| crystal | space group | measured | theory | result |
|---|---|---|---|---|
| Sc2PdSi3 | P6/mmm | - | r²SCAN | plasma frequency 3.33 eV; rms Fermi velocity 4.02 ×10⁵ m/s; resistivity times mean free path 19.1 ×10⁻¹⁶ Ω m²; lowest plasma frequency 3.28 eV; highest plasma frequency 3.45 eV; resistivity times mean free path along best axis 16.8 ×10⁻¹⁶ Ω m² |
| La2Au6Sn | P-3m1 | - | r²SCAN | theoretical band gap with spin-orbit coupling 0.00 eV |
| Na2CuPdF8 | Cmmm | - | HSE | sizes of the largest moments within atomic spheres (Cu) 0.80 μB |
| LiNiF4 | P21/c | - | r2SCAN+U | effective density of valence states at 300 K 7e+19 per cm³; distance to the next valence band of its spin 0.52 eV; distance to the valence top of the other spin 0.48 eV |
| BaLa2PtTe5 | P4/mbm | - | r2SCAN+rVV10 | theoretical band gap 0.44 eV |
| LaPt2GeSb | P21/m | - | r²SCAN | states at the Fermi level per eV per atom of its element (La 5d) 0.45; states at the Fermi level per eV per atom of its element (La 4f) 0.10; states at the Fermi level per eV per atom of its element (Pt 5d) 0.25; states at the Fermi level per eV per atom of its element (Ge 4s) 0.082; states at the Fermi level per eV per atom of its element (Ge 4p) 0.22; states at the Fermi level per eV per atom of its element (Sb 5s) 0.029 |
| NbMo2Te2Se4 | P3m1 | - | r2SCAN+rVV10 | magnetisation 0.047 T; spin polarisation at Fermi level 19 % |
| (H3O)HSO4 | P21/c | volume = 9.63 Å³/atom (160 K, diffraction) | r2SCAN+rVV10 | volume 9.2 Å³ per atom |
| Ag3Sc3HfTe8 | R-3m | - | r2SCAN+rVV10 | gap slope with pressure -58.2 meV/GPa; theoretical gap slope with log volume 2.93 eV; theoretical least direct gap slope with log volume 2.49 eV; hydrostatic bulk modulus 50.3 GPa |
| PdSiSb | P21/c | - | r²SCAN | resistivity times mean free path along worst axis 133 ×10⁻¹⁶ Ω m² |
| Rh2TaAl | I4/mmm | - | r²SCAN | theoretical band gap with spin-orbit coupling 0.00 eV |
| UAm3O7 | Cmcm | - | r2SCAN+U | hole mass (along c) 3.1 m_e; hole mass (along a) 3.3 m_e; hole mass (along b) 16 m_e |
| Zr5Ge3 | I4/mcm | - | r²SCAN | states at the Fermi level per eV per atom of its element (Zr 4d) 1.22; states at the Fermi level per eV per atom of its element (Ge 4s) 0.017; states at the Fermi level per eV per atom of its element (Ge 4p) 0.17 |
| Cr4ZnAlC2 | P-6m2 | - | r²SCAN | electrons per atom (filled shells, Cr 3d) 5.1; band centre from the Fermi level (filled shells, Cr 3d) -2.57 eV; electrons per atom (filled shells, Zn 3d) 10; band centre from the Fermi level (filled shells, Zn 3d) -7.25 eV; electrons per atom (filled shells, Al 3p) 2.2; band centre from the Fermi level (filled shells, Al 3p) -3.77 eV |
| LiIrSb | P4/nmm | - | r²SCAN | states at the Fermi level 0.46 per eV per atom |
| GaHfCl5 | C2/c | - | r2SCAN+rVV10 | field gradient Vzz (Ga) 1.91 ×10²¹ V/m²; field gradient's asymmetry (Ga) 0.18; quadrupole coupling size (Ga) 7.89 MHz; highest NQR line (Ga) 3.97 MHz; field gradient Vzz (Hf) 29.9 ×10²¹ V/m²; field gradient's asymmetry (Hf) 0.46 |